Computed values

HSE gives orthorhombic tridymite (silica) in C222₁, #20 (-1% [001] uniaxial strain) a computed lowest direct bandgap of 7.433 eV. In experiments on unstrained SiO2 (P42/mnm), the optical gap is 8.75 eV (single crystal, 290 K, optical absorption threshold).

PET-MAD-S 1.6+D3(BJ) (machine-learned potential) predicts that BaMgSbF in P4/nmm has a ΔHf of -2.26 eV per atom.

HSE predicts that hexagonal LiCuS in P6̄m2, #187 has a computed lowest direct bandgap of 1.901 eV.

rev-vdW-DF2 gives tetragonal LuB₂C₂ in I4/mcm, #140 a D(E) averaged from about 0.2 eV below to about 0.2 eV above EF of 0.165 states/eV per atom.

GGA-PBEsol gives tetragonal ZrTi₂MoGe₂ in P4mm, #99 a basal-plane resistivity scaling figure of merit (ρ0λ) of 11.02 10⁻¹⁶ Ω m², a ρ0 × λ (∥ c) of 26.74 10⁻¹⁶ Ω m², a polycrystalline Poisson's ratio ν (Hill average) of 0.304, a vL (polycrystal) of 5.919 km s⁻¹, an aggregate shear-wave velocity VS of 3.141 km s⁻¹ and an elastic-constant Debye temperature TD of 412.7 K.

DFT-LDA predicts that monoclinic HfSn₂PtS₈ in C2/m, #12 (remark: doubtful: it includes the strain energy of another functional's geometry) has a ΔHf of -0.80 eV per atom.

PET-OMAD-S (machine-learned potential) gives Mg3YZn4 in P4/mmm a Hill shear modulus of 32.51 GPa, a Young's modulus E in the Hill approximation of 81.83 GPa, an elastic constant C11 of 110.4 GPa, an elastic constant C12 of 13.18 GPa, an elastic constant C13 of 45.22 GPa and an elastic constant C33 of 79.81 GPa.

PET-MAD-S 1.6 (machine-learned potential) predicts that HfZr2Zn3Al6 in C2/m has a ΔHf of -0.48 eV per atom.

optB86b-vdW gives orthorhombic Ga₃AlPAs₃ in Pmm2, #25 (+1.5% equibiaxial strain in (001)) a computed band-gap energy of 0.67 eV.

GGA-PBEsol predicts that tetragonal MgMn₂Au₃ in P4/mmm, #123 (remark: not the ground state) has a ΔHf of -0.14 eV per atom.

WC gives tetragonal Ti₃RhPt₂ in P4/mmm, #123 a ΔHf of -0.87 eV per atom.

r²SCAN gives rhombohedral Zn₃MoO₆ in R3, #146 (-2% equibiaxial strain in (0001)) an E_strain of 8.149 meV/atom and an average of the two in-plane principal stresses (tension taken as positive) of -6.259 GPa.

PBEsol on HSE06 bands + SOC gives rock-salt strontium sulfide (+1.6% [111] uniaxial strain) a 300 K electron mobility averaged over x, y and z of 50.77 cm2/V·s, a longitudinal electron mobility (parallel to stress, 300 K) of 50.77 cm2/V·s and an electron mobility μe at 300 K averaged over directions normal to the stress axis of 50.77 cm2/V·s.

DFT-LDA predicts that tetragonal Al₂ScSn in P4/mmm, #123 (in the Mg₂ScSn lattice) has a computed band-gap energy of 0.00 eV.

PBEsol+D3(BJ) predicts that tetragonal Sr₄ZnO₅ in I4/mmm, #139 has a computed band-gap energy of 2.37 eV.

vdW-DF-C09 predicts that Ba2ZnIn3 in Cm (on the lattice of Ba2MgIn3) has a computed band-gap energy of 0.00 eV.

HSE gives rhombohedral Ni₅Sn in R32, #155 a lowest q = 0 optical phonon frequency ν_opt (minus sign if imaginary) of 97.02 cm⁻¹.

r²SCAN predicts that orthorhombic Ti₆Nb₃NiPd₂ in Cmmm, #65 has an average volume per atom of 16.1 Å³ per atom.

GGA-PBEsol predicts that cubic KBaSb in F4̄3m, #216 has a ΔHf of -0.76 eV per atom.

r²SCAN gives tetragonal Ti₂NbSi₂ in P4/mbm, #127 (-3% [110] uniaxial strain) a lattice parameter a of 6.623 Å, a unit-cell edge length c of 3.459 Å, a density ρ of 5.363 g/cm3, a mean distance to the closest neighbouring atom of 2.483 Å, a shortest Nb–neighbor distance in the first coordination shell of 2.589 Å and a longest center-to-vertex distance in the Nb coordination polyhedron of 2.640 Å.

optB88-vdW predicts that orthorhombic NaKAuAs in Ama2, #40 has an average volume per atom of 26.5 Å³ per atom.

HSE predicts that tetragonal Cd₂Zn₃Te₅ in I4̄m2, #119 (in the Mg₂Zn₃Te₅ lattice) has a computed lowest direct bandgap of 1.915 eV. When Cd0.4Zn0.6Te (alloy, zinc blende, F-43m) is measured, the optical gap is 1.7 eV (film, direct; thermally evaporated, annealed at 400 C in Ar, UV-VIS-NIR spectroscopy).

r²SCAN gives orthorhombic Rb₂PtSe₂ in Immm, #71 an average volume per atom of 29.5 Å³ per atom.

GGA-PBEsol predicts that monoclinic Ag₂PbBr₄ in C2/m, #12 has a ΔHf of -0.65 eV per atom.

HSE predicts that tetragonal Rb₄TeHI in I4mm, #107 has a density ρ of 3.395 g/cm3, a mean distance to the closest neighbouring atom of 3.203 Å, a lattice parameter a of 5.518 Å, a unit-cell edge length c of 19.19 Å and a mean nearest-neighbor distance dNN(Rb) of 3.074 Å.

r²SCAN gives tetragonal B₃N₂As in I4̄m2, #119 (+1.5% [110] uniaxial strain) an E_strain of 2.566 meV/atom and a uniaxial tensile stress (negative in compression) of 7.011 GPa.

r²SCAN predicts that cubic potassium hexafluorotantalate in Fm3̄m, #225 has a lowest q = 0 optical phonon frequency ν_opt (minus sign if imaginary) of -27.96 cm⁻¹.

r2SCAN+rVV10 gives WRuIr2 in I4/mmm a ΔHf of -0.24 eV per atom.

PET-OMAD-S (machine-learned potential) gives orthorhombic RbAuSe in Cmcm, #63 an average volume per atom of 31.9 Å³ per atom. In the lab, it shows a volume of 31.76 Å³/atom (diffraction).

WC predicts that hexagonal MgPt₂ in P6̄2m, #189 has a D(E) averaged from about 0.2 eV below to about 0.2 eV above EF of 0.454 states/eV per atom.

MACE-MPA-0 (machine-learned potential) predicts that rhombohedral In₆AlN₆Sb in R3m, #160 has a bulk modulus K of 56 GPa.

r²SCAN predicts that Sc2RuPd in P4/mmm has a D(E) averaged from about 0.2 eV below to about 0.2 eV above EF of 0.275 states/eV per atom and an average Fermi velocity of 5.478 10⁵ m/s.